First-principles data

Calculations on rhombohedral K2NaMoO3F3 in R3 with HSE06 yield a calculated bandgap of 5.31 eV.

Calculations on trigonal BaCu2SnTe2Se2 in P3121 with r²SCAN+rVV10 yield a formation energy per atom of -0.73 eV/atom.

Calculations on trigonal La2AlI3 in P-3m1 (wavelength: 555, thickness: 200) with PBEsol, from the optical spectrum yield a free-carrier plasma frequency ω_p of 2.53 eV.

With PBEsol, we obtain for cubic SiO2 in Ia-3d (remark: without LO-TO splitting) a highest Γ-point phonon frequency of 1188 cm⁻¹. In the lab, SiO2 (P42/mnm) shows a highest zone-centre phonon of 966.2 cm⁻¹ (Raman).